Bi$_{2}$O$_{2}$Te (space group I4/mmm, No. 139), +1% uniaxial strain along [110] by hybrid DFT (HSE06) → a 3.986 Å, cell length c 12.68 Å, mass per unit volume 9.519 g/cm³, average distance from each atom to its closest neighbor 2.551 Å, shortest O nearest-neighbour distance 2.335 Å, maximum first-shell bond length around oxygen 2.335 Å; vs lab value: unstrained Bi2O2Te (tetragonal layered, I4/mmm): a = 3.98, c = 12.7 Å
Zn2SnSe4 (space group I-4) by DFT (r2SCAN) → a 5.626 Å, cell length c 11.35 Å, mass per unit volume 5.227 g/cm³, average distance from each atom to its closest neighbor 2.479 Å
ordered Cd$_{0.375}$Zn$_{0.625}$Te (space group R3m, No. 160), at 3 GPa by DFT (r2SCAN) → a 4.342 Å, cell length c 86.01 Å, mass per unit volume 5.979 g/cm³, average distance from each atom to its closest neighbor 2.640 Å, shortest Te nearest-neighbour distance 2.597 Å, maximum first-shell bond length around tellurium 2.765 Å
C$_{12}$H$_{9}$NOS$_{2}$ (space group P2$_{1}$/c, No. 14) by r2SCAN+D3(BJ) → a 6.816 Å, cell length c 21.92 Å, mass per unit volume 1.532 g/cm³, average distance from each atom to its closest neighbor 1.204 Å, lattice angle β of the conventional cell 93.40 deg, shortest H nearest-neighbour distance 1.076 Å
Sn$_{2}$In$_{2}$Au$_{5}$ (space group P-3m1, No. 164), at 1 GPa by DFT-PBEsol → a 4.315 Å, mass per unit volume 12.74 g/cm³, average distance from each atom to its closest neighbor 2.800 Å, shortest Au nearest-neighbour distance 2.745 Å, volumetric change -1.561 %
In$_{2}$AuTi$_{3}$ (space group P4/mmm, No. 123), -3% biaxial strain in the (001) plane by DFT (r2SCAN) → a 2.890 Å, cell length c 12.76 Å, mass per unit volume 8.884 g/cm³, average distance from each atom to its closest neighbor 2.869 Å, shortest In nearest-neighbour distance 2.890 Å, maximum first-shell bond length around indium 3.005 Å
Kr (space group Fm-3m, No. 225), at 4.5 GPa by HSE06+D3 → a 5.077 Å, mass per unit volume 4.254 g/cm³, average distance from each atom to its closest neighbor 3.590 Å, shortest Kr nearest-neighbour distance 3.590 Å, maximum first-shell bond length around krypton 3.590 Å, volumetric change -40.03 %; vs lab value: Kr (fcc, Fm-3m) at ambient pressure: a = 5.69 Å; Kr (solid, Fm-3m) at ambient pressure: density 2823 kg/m³, or 2.823 g/cm³ (117 K)
Ni$_{2}$Nb (space group P6$_{3}$/mmc, No. 194), -1% biaxial strain in the (0001) plane by DFT (r2SCAN) → a 4.713 Å, cell length c 7.806 Å, mass per unit volume 9.301 g/cm³, average distance from each atom to its closest neighbor 2.479 Å, shortest Ni nearest-neighbour distance 2.335 Å, maximum first-shell bond length around nickel 2.386 Å
Ta2AlC MAX phase (space group P63/mmc) by DFT-PBEsol → a 3.070 Å, cell length c 13.86 Å, mass per unit volume 11.77 g/cm³, average distance from each atom to its closest neighbor 2.335 Å; vs lab value: a = 3.075, c = 13.83 Å, density 11.46 g/cm³
AuSrAs (space group P-6m2, No. 187), +1.2% biaxial strain in the (0001) plane by DFT (r2SCAN) → a 4.506 Å, cell length c 4.343 Å, mass per unit volume 7.820 g/cm³, average distance from each atom to its closest neighbor 2.864 Å, shortest Au nearest-neighbour distance 2.601 Å, maximum first-shell bond length around gold 2.601 Å
ZnAl$_{5}$Y$_{4}$ (space group Amm2, No. 38), +1% uniaxial strain along [100] by DFT (r2SCAN) → a 4.518 Å, lattice parameter b 3.651 Å, cell length c 27.15 Å, mass per unit volume 4.122 g/cm³, average distance from each atom to its closest neighbor 2.807 Å, shortest Al nearest-neighbour distance 2.538 Å
SrSn2Te3 (space group Immm) by DFT-PBEsol → a 4.536 Å, lattice parameter b 6.399 Å, cell length c 13.69 Å, mass per unit volume 5.918 g/cm³, average distance from each atom to its closest neighbor 3.175 Å
MoN (space group P6$_{3}$/mmc, No. 194), +0.8% uniaxial strain along [1-100] by DFT (r2SCAN) → a 2.862 Å, cell length c 11.37 Å, mass per unit volume 9.102 g/cm³, average distance from each atom to its closest neighbor 2.156 Å, shortest Mo nearest-neighbour distance 2.138 Å, maximum first-shell bond length around molybdenum 2.215 Å; vs lab value: unstrained MoN (hexagonal): density 9.18 g/cm³ (theoretical density)
Ni$_{5}$Co$_{4}$ (space group I4/mmm, No. 139) by DFT-PBEsol → a 7.353 Å, cell length c 3.451 Å, mass per unit volume 9.420 g/cm³, average distance from each atom to its closest neighbor 2.419 Å
InGa2TeSe2 (space group P3m1), at 1.5 GPa by HSE06+D3 → a 3.916 Å, cell length c 24.33 Å, mass per unit volume 5.546 g/cm³, average distance from each atom to its closest neighbor 2.551 Å, shortest Se nearest-neighbour distance 2.500 Å, maximum first-shell bond length around selenium 2.606 Å
C$_{3}$H$_{9}$In (space group P4$_{2}$/n, No. 86), at 3 GPa by rVV10 → a 12.22 Å, cell length c 5.850 Å, mass per unit volume 2.430 g/cm³, average distance from each atom to its closest neighbor 1.177 Å, shortest H nearest-neighbour distance 1.090 Å, maximum first-shell bond length around hydrogen 1.097 Å; vs lab value: C3H9In (P42/n) at ambient pressure: a = 13.045, c = 6.278 Å (100 K, diffraction)
Nb$_{13}$CuO$_{33}$ (space group C2/m, No. 12) by hybrid DFT (HSE06) → a 22.55 Å, lattice parameter b 3.796 Å, cell length c 15.44 Å, mass per unit volume 4.522 g/cm³, average distance from each atom to its closest neighbor 1.850 Å, lattice angle β of the conventional cell 91.43 deg; vs lab value: a = 22.485, b = 3.818, c = 15.378 Å (single crystal, 294 K, single-crystal diffraction, on the paper's own axes)
VNbTi$_{2}$O$_{8}$ (space group P2/m, No. 10) by DFT (r2SCAN) → a 4.633 Å, lattice parameter b 3.007 Å, cell length c 9.321 Å, mass per unit volume 4.700 g/cm³, average distance from each atom to its closest neighbor 1.926 Å, lattice angle β of the conventional cell 90.78 deg
Al$_{5}$In$_{2}$As$_{6}$Sb (space group R3m, No. 160), +1.5% uniaxial strain along [1-100] by DFT (r2SCAN) → a 4.180 Å, cell length c 71.26 Å, mass per unit volume 4.367 g/cm³, average distance from each atom to its closest neighbor 2.505 Å, shortest Sb nearest-neighbour distance 2.646 Å, maximum first-shell bond length around antimony 2.708 Å
InPS$_{3}$Se (space group P1, No. 1) by hybrid DFT (HSE06) → a 5.791 Å, lattice parameter b 5.900 Å, cell length c 6.123 Å, mass per unit volume 3.391 g/cm³, average distance from each atom to its closest neighbor 2.141 Å
Bi-IV, +4.5% uniaxial strain along [001] by DFT-PBEsol → a 11.09 Å, lattice parameter b 6.598 Å, cell length c 6.829 Å, mass per unit volume 11.12 g/cm³, average distance from each atom to its closest neighbor 3.309 Å, shortest Bi nearest-neighbour distance 3.247 Å; vs lab value: Bi (Cmce): a = 4.53, c = 4.87 Å (film, 1 layer, 295 K, STM, on the paper's own axes); unstrained Bi (native bismuth, R-3m): density 9.8 g/cm³
Al$_{4}$CuNi$_{2}$Pt (space group P4mm, No. 99) by DFT (r2SCAN) → a 2.931 Å, cell length c 11.83 Å, mass per unit volume 7.907 g/cm³, average distance from each atom to its closest neighbor 2.522 Å
TbPtC2 (space group Amm2) by DFT-PBEsol → a 3.593 Å, lattice parameter b 4.692 Å, cell length c 6.431 Å, mass per unit volume 11.58 g/cm³, average distance from each atom to its closest neighbor 1.883 Å, shortest C nearest-neighbour distance 1.373 Å
RuP$_{4}$ (space group C222$_{1}$, No. 20) by hybrid DFT (HSE06) → a 5.109 Å, lattice parameter b 10.56 Å, cell length c 5.661 Å, mass per unit volume 4.891 g/cm³, average distance from each atom to its closest neighbor 2.201 Å; vs lab value: RuP4 (r (CdP4 type), P21/c): density 4.86 g/cm³ (298 K, X-ray density)
CHF$_{3}$ (space group P6$_{3}$, No. 173), at 8 GPa by HSE06+D3 → a 4.798 Å, cell length c 4.367 Å, mass per unit volume 2.671 g/cm³, average distance from each atom to its closest neighbor 1.233 Å
V$_{5}$S$_{4}$ (space group I4/m, No. 87), +0.5% uniaxial strain along [001] by DFT (r2SCAN) → a 8.927 Å, cell length c 3.183 Å, mass per unit volume 5.013 g/cm³, average distance from each atom to its closest neighbor 2.341 Å, shortest V nearest-neighbour distance 2.322 Å, maximum first-shell bond length around vanadium 2.617 Å; vs lab value: unstrained V5S4 (I4/m): a = 8.988, c = 3.224 Å (diffraction)
ordered Cs$_{0.5}$Rb$_{1.5}$PBr$_{5}$ (space group Pmm2, No. 25), at 1 GPa by hybrid DFT (HSE06) → a 7.715 Å, lattice parameter b 7.752 Å, cell length c 9.327 Å, mass per unit volume 3.722 g/cm³, average distance from each atom to its closest neighbor 2.740 Å, shortest Rb nearest-neighbour distance 3.550 Å
AgCuNi$_{12}$Zn$_{2}$ (space group Cmmm, No. 65), -2.25% biaxial strain in the (001) plane by DFT-PBEsol → a 6.838 Å, lattice parameter b 9.877 Å, cell length c 5.140 Å, mass per unit volume 9.630 g/cm³, average distance from each atom to its closest neighbor 2.404 Å, shortest Ni nearest-neighbour distance 2.372 Å
C14H14N4O4 (space group P-1) by r2SCAN+D3(BJ) → a 4.635 Å, lattice parameter b 8.604 Å, cell length c 8.862 Å, mass per unit volume 1.524 g/cm³, average distance from each atom to its closest neighbor 1.135 Å, shortest N nearest-neighbour distance 1.253 Å
C$_{10}$H$_{10}$F$_{6}$ClN$_{2}$P (space group C2/m, No. 12) by HSE06+D3 → a 12.87 Å, lattice parameter b 6.657 Å, cell length c 8.376 Å, mass per unit volume 1.606 g/cm³, average distance from each atom to its closest neighbor 1.251 Å, lattice angle β of the conventional cell 102.7 deg
Zn$_{6}$SSe$_{2}$Te$_{3}$ (space group Pm, No. 6), -3% biaxial strain in the (001) plane by DFT-PBEsol → a 6.893 Å, lattice parameter b 3.992 Å, cell length c 10.24 Å, mass per unit volume 5.687 g/cm³, average distance from each atom to its closest neighbor 2.421 Å, shortest Te nearest-neighbour distance 2.550 Å
HfCoGa2 (space group Cmcm) by DFT (r2SCAN) → a 3.991 Å, lattice parameter b 9.402 Å, cell length c 6.351 Å, mass per unit volume 10.51 g/cm³, average distance from each atom to its closest neighbor 2.467 Å